Experiment gives Mg2Si (Fm-3m) a band gap of 0.78 eV (anti-fluorite).
Task: estimate the DFT (r2SCAN) result for antifluorite Mg₂Si.
Answer: computed energy gap 0.44 eV

In the lab, LiTaO3 (R3c) shows a volume of 10.56 Å³/atom (diffraction).
Task: estimate the DFT-PBE result for ilmenite-type LiTaO₃.
Answer: atomic volume 11.6 Å^3/atom

Task: estimate the DFT-PBE result for the (010) surface plane of orthorhombic Ba₂Si₃Ge in Imm2 (4.7 Å thick layer).
Answer: DOS within ~0.2 eV of E_F 0.558 states/eV per atom

Q: What does r2SCAN+D4 give for a freestanding sheet of monoclinic BiSbTe₃ in Cm (thickness 1 layer)?
A: The electron band mass is 0.11 m_0.

Task: estimate the PBE+D3(BJ) result for a sheet of MoSeS in C2/m (1 layer).
Answer: electron band mass 0.52 m_0

Q: What does PBE0@PBE give for the (11-20) surface plane of trigonal GeSi₃ in P3m1 (7.7 Å film with H-terminated surfaces)?
A: The conduction band minimum below the vacuum level is 2.59 eV.

Task: estimate the DFT (r2SCAN) result for tetragonal TlGaSe₂ in I4/mcm.
Answer: E_f -0.68 eV/atom

Q: What does DFT (r2SCAN) give for the (110) surface plane of cubic CaH₂ in Fm-3m (11.4 Å thick layer)?
A: The valence band maximum below the vacuum level is 3.13 eV.

Q: What does LAK give for tetragonal CsRbAgSbI₆ in P4mm?
A: The computed energy gap is 0.00 eV.

Task: estimate the HSE06@PBE result for a (010)-oriented film of InGaAlAs₃ (approximately 10 Å in thickness, {100}-oriented in the parent tetragonal frame, phosphorus in place of the outermost arsenic).
Answer: computed min. direct gap 1.576 eV

When bulk CuInTe2 (I-42d) is measured, the band gap is 0.97 eV (single crystal, 293 K, absorption edge from transmission and reflection).
Q: What does hybrid DFT (HSE06) give for a freestanding sheet of tetragonal CuInTe₂ in P-4m2 (3 ML)?
A: The computed energy gap is 1.08 eV.

Q: What does PET-OMat-S (machine-learned potential) give for Ni substituting for Co in Fe7Co in Im-3m (1 in 4)?
A: The substitution energy E_sub is 0.22 eV.

Task: estimate the DFT (LDA) result for Br_Cl in rhombohedral Cu₃TeS₃Cl in R3m (substituted fraction x = 1/4).
Answer: substitution energy E_sub 0.30 eV

Task: estimate the PET-OMat-S (machine-learned potential) result for the (11-20) surface of BaHfN2 in R3m (9.1 Å film).
Answer: surface energy σ 0.60 J m⁻²

Task: estimate the PET-OMat-S (machine-learned potential) result for Nᵢ[0] in tetragonal Mg₂SnSiN₄ in I-4 (32-atom supercell, elemental reference states).
Answer: E_form 3.31 eV

Measurements on ZrSe2 (P-3m1) find a smallest direct gap of 1.61 eV.
Q: What does hybrid DFT (HSE06) give for monoclinic ZrSe₂ in P2₁/c?
A: The computed min. direct gap is 1.272 eV.